Crystal & Space group & System & Method & Remark & Result & experiment \\
\hline
Nb3VMo4 & P4/mmm & - & r2SCAN & - & density of electronic states g(E) within roughly 0.2 eV on either side of the Fermi level 0.611 states/eV per atom & - \\
AgAlZr$_{2}$ & P4/mmm & +0.5% [110] uniaxial strain & r2SCAN+SOC & - & average electron speed at the Fermi level 3.606 10⁵ m/s; strain-induced change in total energy 0.165 meV atom⁻¹; uniaxial stress (tension positive) 0.520 GPa & - \\
SiWZr & P-62m & - & PBEsol & - & density of electronic states g(E) within roughly 0.2 eV on either side of the Fermi level 0.984 states/eV per atom & - \\
AlLiS$_{2}$ & R-3m & - & PBEsol & - & elastic stiffness constant C$_{13}$ 24.35 GPa; elastic stiffness constant C$_{33}$ 105.6 GPa; elastic stiffness constant C$_{44}$ 36.51 GPa; Hill-averaged Poisson ratio 0.205; isotropic aggregate V$_{P}$ 7.142 km s⁻¹; isotropic aggregate V$_{S}$ 4.352 km s⁻¹ & - \\
Br$_{2}$Cl$_{4}$K$_{2}$Mn & I4/mmm & +1.2% (001) biaxial strain & r2SCAN+SOC & - & magnetization M 0.33 Bohr magnetons per atom & - \\
As$_{2}$Ga$_{3}$InN$_{2}$ & R3m & - & HISS & - & calculated energy band gap 0.00 eV & - \\
O$_{3}$PbZr & P2$_{1}$/m & at 8 gigapascals & r2SCAN+rVV10 & - & atomic volume 12.9 Å³ per atom & O3PbZr (Pbam) at ambient pressure: volume 14.27 Å³/atom (100 K, diffraction) \\
Cu3Au-type Ir$_{3}$Ti & - & - & r2SCAN-L & - & atomic volume 14.5 Å³ per atom & volume 14.36 Å³/atom (diffraction) \\
Ta$_{10}$VZr & C2/m & - & r2SCAN & - & atomic volume 18.0 Å³ per atom & - \\
Ba$_{3}$NiO$_{4}$ & I4/mmm & - & r2SCAN & - & ΔH$_{f}$ -2.30 eV/atom & - \\
CdSSe$_{2}$Te$_{3}$Zn$_{5}$ & Cm & - & Stillinger-Weber (force field) & - & Hill-averaged shear modulus G$_{H}$ 30.33 GPa; Young's modulus (Voigt–Reuss–Hill average) 79.81 GPa; maximum phonon frequency at Γ (simulation cell) 416.0 cm^-1; enthalpy of mixing ΔH$_{mix}$ from the Cm end members CdZn$_{5}$SSe$_{5}$ and CdZn$_{5}$STe$_{5}$ 15.61 meV atom⁻¹; Hill-averaged Poisson ratio 0.316; isotropic aggregate V$_{P}$ 4.558 km s⁻¹ & - \\
AlGa3P2As2 & P3m1 & at 4 GPa & r2SCAN & - & unit-cell edge length a 3.862 Å; lattice parameter c 12.75 Å; volumetric mass density 4.516 g/cm3; mean nearest-neighbour (NN) spacing 2.361 Å; mean distance between the aluminum site and the 4 closest atoms 2.371 Å & - \\
Rh$_{2}$Ta & Cmmm & -1.6% (001) biaxial strain & HSEsol+SOC & - & atomic volume 14.2 Å³ per atom & - \\
AuGeTe4 & C2/m & -1.2% biaxial strain in the (010) plane & PBEsol & without LO-TO splitting & highest phonon wavenumber at q = 0 (without LO–TO splitting) 157 cm^-1 & - \\
GeIrZn$_{2}$ & P6$_{3}$/mmc & - & PBEsol & without LO-TO splitting & highest phonon wavenumber at q = 0 (without LO–TO splitting) 271 cm^-1 & - \\
Br$_{6}$Li$_{2}$PTl & R-3 & - & AM05 & - & atomic volume 30.0 Å³ per atom & - \\
BiAlO3 & P4mm & at 10 GPa & PBEsol & - & lowest ω$_{opt}$(Γ) (< 0 if imaginary) -68.37 cm^-1 & - \\
C$_{2}$SiTi & P-4m2 & - & PBEsol & doubtful: the gap is so narrow that the bands may be inverted & hole effective mass m$_{h}$* harmonically averaged over directions 0.741 m_e & - \\
LaPdGaAl & R3m & - & PET-OMAD-S (machine-learned potential) & without LO-TO splitting & highest phonon wavenumber at q = 0 (without LO–TO splitting) 290 cm^-1 & - \\
Pb$_{5}$Se$_{8}$Sn$_{3}$ & R-3m & in the Cd$_{5}$Sn$_{3}$Se$_{8}$ lattice & r2SCAN & without LO-TO splitting & highest phonon wavenumber at q = 0 (without LO–TO splitting) 184 cm^-1 & - \\
Mn5Fe3 & R32 & - & SevenNet-l3i5 (machine-learned potential) & - & maximum phonon frequency at Γ (simulation cell) 259.5 cm^-1 & - \\
Au$_{2}$BInS$_{4}$ & I-4 & - & GAM & - & atomic volume 21.1 Å³ per atom & - \\
AlCu$_{2}$GaS$_{3}$Se & P1 & - & PBEsol & without LO-TO splitting & highest phonon wavenumber at q = 0 (without LO–TO splitting) 427 cm^-1 & - \\
As$_{3}$LiSi$_{2}$ & Imm2 & - & HSE06 & - & ΔH$_{f}$ -0.26 eV/atom & - \\
half-Heusler TaFeSb & F-43m & +0.8% biaxial strain in the (111) plane & PBEsol & - & strain-induced change in total energy 2.028 meV atom⁻¹; average in-plane stress (σ$_{xx}$ + σ$_{yy}$)/2 (tensile > 0) 2.440 GPa & - \\
S$_{5}$Te$_{3}$V$_{3}$Zr & P3m1 & - & LDA & - & calculated energy band gap 0.00 eV & - \\
GeMg$_{2}$P$_{4}$Sn & I-4 & - & PBEsol & doubtful & electron effective mass 0.16 m_e & - \\
Ti3Ta3Al2C4 & P3m1 & - & TPSS & - & atomic volume 12.9 Å³ per atom & - \\
AlNi$_{2}$Pt$_{2}$ & C2/m & - & SG4 & - & density of electronic states g(E) within roughly 0.4 eV on either side of the Fermi level 1.107 states/eV per atom; maximum phonon frequency at Γ (simulation cell) 336.4 cm^-1; enthalpy of mixing ΔH$_{mix}$ from the I4/m end members Ni$_{4}$Al and Pt$_{4}$Al -78.02 meV atom⁻¹ & - \\
Cd$_{3}$Hg$_{2}$S$_{8}$Zn$_{3}$ & P3m1 & at 4.5 gigapascals & Stillinger-Weber (force field) & without LO-TO splitting & highest phonon wavenumber at q = 0 (without LO–TO splitting) 484 cm^-1 & - \\
CdGa$_{4}$P$_{4}$Se & R3m & +1% [0001] uniaxial strain & r2SCAN & - & static relative permittivity 11.6 & - \\
RuPt & I41/amd & - & LDA & - & density of electronic states g(E) within roughly 0.2 eV on either side of the Fermi level 1.045 states/eV per atom; average electron speed at the Fermi level 4.608 10⁵ m/s & - \\